First-principles data

Q: What does OFR2 give for CdNa2Ge2Se6 (space group Cc)?
A: The ΔEf is -0.63 eV per atom.

Q: What does OFR2 give for L12 Pd3Fe?
A: The ΔEf is -0.10 eV per atom.
When Pd3Fe (Pm-3m) is measured, the formation enthalpy is -63.99 kJ/mol, or -0.1658 eV/atom (high-temperature direct synthesis calorimetry).

Q: What does RPA give for eta-AuSn4 (space group Ccce) (on the r2SCAN structure) (remark: from white Sn)?
A: The ΔEf is -0.07 eV per atom.
In experiments on AuSn4 (η, Aea2), the formation enthalpy is -0.0802 eV/atom (273 K).

Q: What does DFT (LDA) give for h-MnLuO3 (space group P63cm)?
A: The ΔEf is -2.89 eV per atom.

Task: estimate the HSEsol result for orthorhombic GaLiS2.
Answer: ΔEf -1.17 eV per atom

Task: estimate the DFT (PBEsol) result for cubic perovskite PbCsCl3.
Answer: ΔEf -1.55 eV per atom

Q: What does r²SCAN-L give for cotunnite (PbCl2)?
A: The ΔEf is -1.39 eV per atom.
Measurements on it find a formation enthalpy of -359.4 kJ/mol (298 K).

Task: estimate the DFT (PBEsol) result for theta-Fe4Al13 (space group C2/m).
Answer: ΔEf -0.33 eV per atom

Task: estimate the r²SCANh result for VAgCs2S4 (space group Fddd).
Answer: ΔEf -1.19 eV per atom

Task: estimate the vdW-DF-cx result for double perovskite WCa3O6.
Answer: ΔEf -2.97 eV per atom
Experimentally, it has a formation enthalpy of -2933 kJ/mol (298 K).

Task: estimate the DFT (PBE) result for alpha-Fe2O3 (space group R-3c).
Answer: ΔEf -1.28 eV per atom
Experiment gives it a formation enthalpy of -823 kJ/mol (298 K).

Q: What does vdW-DF3-opt2 give for WMnO4 (space group P2/c)?
A: The ΔEf is -2.14 eV per atom.
Measurements on it find a formation enthalpy of -1306 kJ/mol (298 K).

Task: estimate the vdW-DF2 result for NdVO4 (space group I41/amd).
Answer: ΔEf -3.36 eV per atom

Q: What does DFT (r2SCAN) give for Rb2Zn3Se4O12 (space group P21/c)?
A: The ΔEf is -1.33 eV per atom.

Q: What does PBE0 give for PdTe2 (space group P-3m1)?
A: The ΔEf is -0.37 eV per atom.
When it is measured, the formation enthalpy is -75.75 kJ/mol (298.15 K, solution calorimetry).

Q: What does DFT (r2SCAN) give for L12 Rh3Sc?
A: The ΔEf is -0.65 eV per atom.
When it is measured, the formation enthalpy is -206.8 kJ/mol (powder, direct synthesis calorimetry).

Q: What does r²SCAN+D3 give for NaInSe2 (space group R-3m)?
A: The ΔEf is -1.03 eV per atom.

Task: estimate the HSE06+D3 result for K2CeP2O8 (space group I41/amd).
Answer: ΔEf -2.73 eV per atom

Q: What does MS2 give for cotunnite-type SnCl2 (space group Pnma)?
A: The ΔEf is -1.10 eV per atom.
Experiment gives it a formation enthalpy of -328 kJ/mol (298 K).

Task: estimate the vdW-DF2 result for Ti5Ge3 (space group P63/mcm).
Answer: ΔEf -0.46 eV per atom
As measured, it has a formation enthalpy of -558.4 kJ/mol (powder, 298 K, Knudsen effusion mass spectrometry).

Q: What does PBE0 give for Ca2Mg5Si8O24H2 (space group C2/m)?
A: The ΔEf is -2.88 eV per atom.
Measurements on Ca2Mg5Si8O24H2 (C2/m) find a formation enthalpy of -12306 kJ/mol (tremolite, 298 K, mostly phase equilibria).

Task: estimate the BLYP result for AlB2-type MnB2 (space group P6/mmm).
Answer: ΔEf -0.20 eV per atom
Experimentally, it has a formation enthalpy of -63.3 kJ/mol (298 K, solution calorimetry).

Task: estimate the HSEsol result for BiAgCs2Cl6 double perovskite (space group Fm-3m).
Answer: ΔEf -1.46 eV per atom

Task: estimate the HSE06+D3 result for antifluorite SnMg2 (space group Fm-3m).
Answer: ΔEf -0.26 eV per atom
Measurements on it find a formation enthalpy of -18.3 kcal/mol (298 K).